DFT results

## Ga₂Al₂N₃P (Cm)
r2SCAN results
cell length a: 12.29 Å
lattice parameter b: 3.319 Å
cell parameter along the c axis: 5.736 Å
density: 4.259 g/cc
average nearest-neighbor distance ⟨dNN⟩: 1.980 Å
conventional unit cell angle β: 117.4 deg

## BeZnTe₂ (P4̄m2), -0.75% biaxial strain in the (001) plane
PBEsol results
strain-induced change in total energy: 0.806 meV/atom
average in-plane stress (tensile positive): -0.650 GPa

## ordered Sr₀.₅Ca₀.₅Ti₂O₅ (P1), -3% biaxial strain in the (100) plane, other dimensions held
r2SCAN results
strain-induced change in total energy: 21.25 meV/atom
average in-plane stress (tensile positive): -8.954 GPa

## Nb₂Pd (Fmmm)
PBEsol results
incompressibility: 202 GPa

## CrSbF₆ (R3̄)
SevenNet-l3i5 (machine-learned potential) results
elastic stiffness c44: 27.89 GPa
Hill-averaged Poisson ratio: 0.052
aggregate compressional wave velocity VP: 3.131 km/s
vt (polycrystal): 2.153 km/s
Debye temperature from elastic constants: 277.8 K

## SrMnBi₂ (I4̄m2)
PBEsol results
calculated Eg: 0.00 eV

## K2PuCl6 (C2/m)
PBEsol results
cell volume per atom: 30.0 Å3/atom
expt.: volume = 31.14 Å³/atom (diffraction)

## HfSn₂SSe₅ (P3m1)
BEEF-vdW results
reciprocal of the direction-averaged inverse hole effective mass: 0.522 m₀